DFT results

According to DFT-PBEsol, CuBiSeTe [R3m] (remark: doubtful: the gap is so narrow that the bands may be inverted) has a conduction-band effective mass of 0.37 m_0.
According to DFT-PBE, 1H-CaAlSi [P-6m2] (+1.5% biaxial strain in the (0001) plane) has a mean density of states in a window of roughly ±0.2 eV centred on E_F of 0.346 states/eV per atom, an average Fermi velocity of 6.605 10⁵ m/s, a strain energy of 5.864 meV per atom and a mean in-plane stress σ_∥ (positive = tensile) of 2.780 GPa.
According to PET-OMat-S (machine-learned potential), InSn [P63/mmc] (remark: doubtful: it relaxed to a cell whose proportions differ from the given one's by over 8%) has a single-crystal elastic constant C44 of 17.71 GPa, a Poisson's ratio (Hill) of 0.355, a polycrystalline longitudinal sound velocity of 2.978 km s⁻¹, a S-wave velocity of the polycrystalline material of 1.411 km s⁻¹ and an elastic-constant Debye temperature T_D of 152.5 K.
At the PBE+D3(BJ) level, Ga3AlAs4 [P3m1] shows an atomic volume of 23.1 Å³/atom.
At the PET-OMat-S (machine-learned potential) level, rhombohedral Ga₄AlAs₂Sb₃ [R3m, #160] shows a single-crystal elastic constant C44 of 27.05 GPa, a Poisson's ratio (Hill) of 0.246, a theoretical Vickers hardness (H_v, empirical model) of 4.555 GPa, a polycrystalline longitudinal sound velocity of 4.259 km s⁻¹, a S-wave velocity of the polycrystalline material of 2.472 km s⁻¹ and an elastic-constant Debye temperature T_D of 270.2 K.
At the DFT-PBEsol level, Al2AsSb [Pmn21] (-3% uniaxial strain along [010]) shows a longest Sb bond length in the first coordination shell of 2.641 Å and an avg. transverse strain ε_T of 0.774 %.
According to r²SCAN+rVV10, rhombohedral AsSbSe₂Te [R3m, #160] has a theoretical E_g (direct) of 0.406 eV.
At the PET-OMat-S (machine-learned potential) level, In4P3As [Cm] shows an atomic volume of 27.2 Å³/atom.
According to MACE-MPA-0+D3(BJ) (machine-learned potential), trigonal Hg₃S₂Se [P3m1, #156] has a Voigt–Reuss–Hill shear modulus of 11.18 GPa, an E_VRH of 31.26 GPa, a single-crystal elastic constant C11 of 71.44 GPa, a single-crystal elastic constant C12 of 42.06 GPa, a single-crystal elastic constant C13 of 38.34 GPa and a single-crystal elastic constant C33 of 81.06 GPa.
According to MACE-MPA-0 (machine-learned potential), WC-type NbN [P-6m2] (-0.5% uniaxial strain along [0001]) has an atomic volume of 10.9 Å³/atom. Measurements on unstrained NbN (P-6m2) find a volume of 10.44 Å³/atom (diffraction).
At the SevenNet-l3i5+D3(BJ) (machine-learned potential) level, ScZnInO4 [R3m] (-0.8% uniaxial strain along [11-20]) (remark: without LO-TO splitting) shows a highest Γ-point phonon frequency of 603 cm^-1.
At the MACE-MPA-0 (machine-learned potential) level, hexagonal ZrTiInN (zirconium titanium indium nitride) [P6̄m2, #187] (-0.75% biaxial strain in the (0001) plane) shows an atomic volume of 15.8 Å³/atom.
At the GFN1-xTB (tight binding) level, trigonal ZrSi₅C₆ [P3m1, #156] shows a theoretical bandgap of 0.81 eV.
At the PW91 level, orthorhombic Ag-Au-Sn compound Ag₂AuSn [Pmm2, #25] shows a mean density of states in a window of roughly ±0.2 eV centred on E_F of 0.271 states/eV per atom.
At the GFN1-xTB (tight binding) level, 3C-SiC [F-43m] (+1.5% biaxial strain in the (001) plane) (remark: without LO-TO splitting) shows a highest Γ-point phonon frequency of 669 cm^-1. As measured, unstrained SiC (3C (zinc blende), F-43m) has a highest zone-centre phonon of 797.5 cm⁻¹ (292 K, FTIR reflectance).
According to DFT-r2SCAN, tetragonal ScTaO₄ (scandium tantalate) [P4̄m2, #115] (on the lattice of YTaO4) has a theoretical bandgap of 3.08 eV.
At the DFT-PBEsol level, tetragonal Ag₂MnSnS₄ (silver manganese tin sulfide) [I4̄2m, #121] (+1% biaxial strain in the (001) plane) shows a largest local magnetic moment (spin contribution) of 4.096 μ_B, a strain energy of 0.636 meV per atom and a mean in-plane stress σ_∥ (positive = tensile) of 0.487 GPa.
According to PET-OMAD-S (machine-learned potential), orthorhombic Al₂In₂NAs₂Sb [Pmm2, #25] has a formation energy of -0.15 eV/atom.
According to DFT-PBEsol, RePtS2Te2 [Imm2] (-1% biaxial strain in the (100) plane) has a mean density of states in a window of roughly ±0.4 eV centred on E_F of 0.474 states/eV per atom, a strain energy of 1.184 meV per atom and a mean in-plane stress σ_∥ (positive = tensile) of -0.796 GPa.
At the DFT-PBEsol level, NaLi2F3 [P2/m] (+1% biaxial strain in the (010) plane, other dimensions held) (remark: doubtful) shows a direction-averaged hole mass m_h (harmonic mean) of 2.598 m_0.
At the DFT-PBE level, orthorhombic HInO₂ [Pmn2₁, #31] shows a lowest zone-centre optic mode frequency (negative when imaginary) of 100.2 cm^-1, an ε_∞ (isotropic average) of 4.292 and a static refractive index n(0) averaged over directions of 2.072.
According to DFT-r2SCAN, a 2D sheet of PtS₂ (platinum(IV) sulfide) has a theoretical bandgap of 2.04 eV.
According to GW (G₀W₀@PBE), orthorhombic ordered Hf₀.₅Zr₀.₅O₂ [Cmmm, #65] (+0.8% uniaxial strain along [001]) has a theoretical bandgap of 5.25 eV.
At the DFT-PBEsol level, tetragonal Li₂PbWO₆ (lithium lead tungsten oxide) [P4/m, #83] shows a unit-cell edge length a of 5.502 Å, a unit-cell parameter c of 3.963 Å, a D_calc of 6.933 g/cm3 and an average nearest-neighbour interatomic distance of 2.020 Å.